When CuKTe (No. 194) is calculated with PBEsol, the V/N is 27.9 Å³ per atom. In the lab, it shows a volume of 28.57 Å³/atom (diffraction).
We ran r²SCAN on MoAlO4 (Cmmm) and found that its V/N is 9.9 Å³ per atom.
When RhTa (No. 123) is calculated with PET-OMAD-S (machine-learned potential), the V/N is 15.4 Å³ per atom.
When Cu2CaS2 (No. 164) is calculated with r2SCAN+D4, the V/N is 16.9 Å³ per atom.
When Ag2CdBr4 (Fmm2) is calculated with PET-OMAD-S (machine-learned potential), the V/N is 31.0 Å³ per atom.
We ran r²SCAN on lithium platinate (No. 12) and found that its V/N is 9.3 Å³ per atom.
When Cu2NiCo (No. 187) is calculated with EAM (force field), the V/N is 11.5 Å³ per atom.
We ran r²SCAN on InZnAsSe (No. 160) and found that its V/N is 25.8 Å³ per atom.
We ran MEAM (force field) on Pd7Mo (No. 139) and found that its V/N is 14.8 Å³ per atom.
When Cu2AgPd3 (No. 164) is calculated with r²SCAN, the V/N is 14.2 Å³ per atom.
When SnRu2Er (No. 139) is calculated with HSE12s, the V/N is 17.3 Å³ per atom.
When CaBiBS4 (C2/m) is calculated with rVV10, the V/N is 23.3 Å³ per atom.
When Cd3Zn3Mg4Se8Te2 (No. 8) is calculated with PBEsol, the V/N is 26.8 Å³ per atom.
When Al5N3As2 (No. 5) is calculated with PET-OMat-S+D3(BJ) (machine-learned potential), the V/N is 14.2 Å³ per atom.
We ran PET-OMat-S (machine-learned potential) on Pd3Eu (No. 221) and found that its V/N is 18.4 Å³ per atom.
When TaHf3S2Se6 (No. 10) is calculated with rVV10, the V/N is 24.2 Å³ per atom.
We ran PBEsol on Mo6Ta2Ti (No. 162) and found that its V/N is 15.8 Å³ per atom.
When mercuric sulfide (No. 8) is calculated with PBEsol, the V/N is 25.5 Å³ per atom. Measurements on HgS (F-43m) find a volume of 25.05 Å³/atom (diffraction).
When CaPd2GeSi (I4mm) is calculated with r2SCAN+SOC, the V/N is 18.0 Å³ per atom.
When TaWN2 (Cmc21) is calculated with PBEsol, the V/N is 10.3 Å³ per atom.
When BP (Fmm2) is calculated with rev-vdW-DF2, the V/N is 16.4 Å³ per atom. Experimentally, BP (F-43m) has a volume of 11.77 Å³/atom (diffraction).
We ran r2SCAN+SOC on PtIr5 (No. 123) and found that its V/N is 14.4 Å³ per atom.
When ThOPo (No. 129) is calculated with rVV10, the V/N is 25.6 Å³ per atom.
We ran LDA on In2Au (No. 140) and found that its V/N is 21.0 Å³ per atom. In experiments on In2Au (Fm-3m), the volume is 22.91 Å³/atom (diffraction).
When CdZnHg6Te8 (No. 1) is calculated with Stillinger-Weber (force field), the V/N is 33.0 Å³ per atom.
When InPd2Ti (No. 194) is calculated with PET-OMat-S (machine-learned potential), the V/N is 17.8 Å³ per atom.
We ran PBEsol on SnInO3 (No. 162) and found that its V/N is 17.1 Å³ per atom.
We ran LDA on AgCuPd2Br12 (No. 12) and found that its V/N is 24.6 Å³ per atom.
When AlGaZnO4 (No. 74) is calculated with LDA, the V/N is 9.7 Å³ per atom.
We ran PBEsol on Al2ZnSc3 (No. 123) and found that its V/N is 18.5 Å³ per atom.
We ran optB88-vdW on Rh2NiS4 (No. 227) and found that its V/N is 16.7 Å³ per atom.
We ran PET-OMat-S (machine-learned potential) on RhMnBaAsP (No. 20) and found that its V/N is 20.6 Å³ per atom.